compound & space group & system & functional & remark & result & measured \\
\hline
GeSn2N4 & P21/m & +3.6% shear strain between [100] and [010] & MACE-MPA-0 (machine-learned potential) & without LO-TO splitting & highest phonon wavenumber at q = 0 (without LO–TO splitting) 746 cm^-1 & - \\
In$_{3}$N$_{2}$Sb & I$\bar{4}$m2, no. 119 & - & HSE06 hybrid DFT & - & calculated E$_{gap}$ 0.00 eV & - \\
face-centered cubic platinum & - & - & DFT (PBEsol) & - & bulk modulus B 296 GPa & bulk modulus 276 GPa (fcc) \\
InNaO & P4/mmm, no. 123 & - & DFT (PBEsol) & - & volume per atom 16.6 Å³/atom & - \\
Sn3GeO8 & C2/m & - & PET-OMat-S (machine-learned potential) & - & volume per atom 11.9 Å³/atom & - \\
Zn$_{5}$Se$_{4}$Te & Imm2, no. 44 & - & PET-OMAD-S (machine-learned potential) & - & bulk modulus B 59 GPa & - \\
NbMoTe$_{4}$ & Cm, no. 8 & - & r2SCAN+rVV10 & - & volume per atom 26.1 Å³/atom & - \\
Na$_{2}$Pt & P6$_{3}$/mmc, no. 194 & - & DFT (PBE) & - & crystallographic density D$_{x}$ 6.164 g/cm^3; ⟨d$_{NN}$⟩ 2.926 Å; lattice parameter a 4.941 Å; c lattice constant 6.143 Å; mean first-shell distance at the Na site 3.152 Å & - \\
RuTl$_{2}$ & I4$_{1}$/amd, no. 141 & - & PET-OMat-S (machine-learned potential) & - & softest optical mode frequency at q = 0 (negative if unstable) -27.01 cm^-1 & - \\
TiTaAl$_{6}$ & Cmmm, no. 65 & - & PBEsol+SOC & - & density of states N(E) averaged over approximately E$_{F}$ ± 0.2 eV 0.294 states/eV per atom & - \\
Pt4S4SeTe3 & R3m & - & PET-MAD-S 1.6 (machine-learned potential) & without LO-TO splitting & highest phonon wavenumber at q = 0 (without LO–TO splitting) 315 cm^-1 & - \\
rutile TiO2 & P42/mnm & - & DFT (PBEsol) & without LO-TO splitting & highest phonon wavenumber at q = 0 (without LO–TO splitting) 797 cm^-1 & highest zone-centre phonon 826 cm⁻¹ (rutile, Raman) \\